DFT results

DFT-r2SCAN gives NiTh₄N₄ in P4/nmm, tetragonal a theoretical density of 11.48 g/cm^3, an energy above the convex hull of competing phases of 71 meV per atom, an atomization energy per atom of 6.78 eV per atom and a density of states at the Fermi level of 0.35 per eV per atom. DFT-HSE06 predicts that Mn₇F₁₂ in R3̄, rhombohedral has a calculated min. direct gap of 2.78 eV, a theoretical density of 3.56 g/cm^3 and an energy above the convex hull of competing phases of 163 meV per atom. PBEsol+DMFT at 600 K with a fixed double counting predicts that Fe₂PdSe₃ in Cmme, orthorhombic (double counting: fixed, kelvin: 600) has a magnetic-ion PDOS normalized to the total DOS at the poorer DMFT gap edge (0 when the gap is absent or determined by a wide band) of 0.00 %. DFT-r2SCAN predicts that Na2CoSn5 in C2 has an energy above the convex hull of competing phases of 146 meV per atom and a density of states at the Fermi level of 0.22 per eV per atom. r2SCAN+rVV10 gives Ag₃As₂ in P1̄, triclinic a theoretical density of 8.30 g/cm^3, an energy above the convex hull of competing phases of 27 meV per atom, an atomization energy per atom of 3.10 eV per atom and a density of states at the Fermi level of 0.22 per eV per atom. DFT-r2SCAN gives VRu₃(211) surface in Pm3̄m, cubic a work function Φ of 4.45 eV. DFT-r2SCAN gives HfMo₃O₆ in P1̄, triclinic an atomic volume of 11.8 Å3/atom. r2SCAN+U gives NiSc3O6 in P-1 a calculated band gap of 0.61 eV. G0W0 from r2SCAN predicts that Na2Se2O7 in Pnma has a smallest vertical quasi-particle gap at the G₀W₀ level with an r²SCAN reference of 7.48 eV and an energy difference between the lowest direct and fundamental quasiparticle gaps (G₀W₀, r²SCAN starting point) of 0.00 eV. DFT-r2SCAN gives Y8MnFe4Sc3O24 in Cc an atomic volume of 11.6 Å3/atom. DFT-r2SCAN predicts that BaWCu₂ in P3̄, trigonal has a theoretical density of 7.61 g/cm^3, an energy above the convex hull of competing phases of 75 meV per atom, an atomization energy per atom of 4.40 eV per atom and a density of states at the Fermi level of 0.48 per eV per atom. DFT-r2SCAN gives T′-Nd2CuO4 in I4/mmm an atomic volume of 13.7 Å3/atom. In experiments on it, the volume is 13.57 Å³/atom (293 K, diffraction). r2SCANh predicts that GaTi₄SbO₁₂ in P2₁2₁2, orthorhombic has an atomic volume of 10.2 Å3/atom. derived from the RPA on the spins' coupling (on r2SCAN+U's orbitals) predicts that Mn₂Fe₂O₅ in P3m1, trigonal has an energy gain of the best antiparallel spin arrangement over parallel alignment in the random phase approximation of 259 meV per magnetic atom. DFT-HSE06 predicts that Cs3ZnInSn3 in P21/m has a calculated band gap of 0.70 eV. r2SCAN+rVV10 gives Ru2WO7 in P21/c an atomic volume of 11.0 Å3/atom.